ordered MnSe0.5Te0.5 (P3m1) by HSE06 (remark: not the ground state) → calculated bandgap energy 1.3 eV; vs measured: MnSe0.5Te0.5 (alloy, P63mc): band gap = 2.7 eV (film, UV-visible optical transmission)